First-principles data

Crystal  Symmetry  Method  Result  measured
beta-Li3PO4  -  r2SCAN  calculated lowest direct bandgap 6.94 eV  Li3PO4 (Pnma): optical gap = 8.37 eV (single crystal, 78 K, optical absorption edge at K = 100 cm-1)
beta-Ga2O3  C2/m  HSE06  calculated lowest direct bandgap 4.20 eV; calculated electronic band gap Eg with SOC included 4.18 eV  smallest direct gap = 4.9 eV (β, ARPES), band gap = 4.9 eV (direct)
zinc-blende ZnS  F-43m  HSE06  calculated lowest direct bandgap 3.38 eV  band gap = 3.6 eV (sphalerite)
Sr2CuO2Br  R-3m  r2SCAN+rVV10  calculated lowest direct bandgap 2.83 eV  -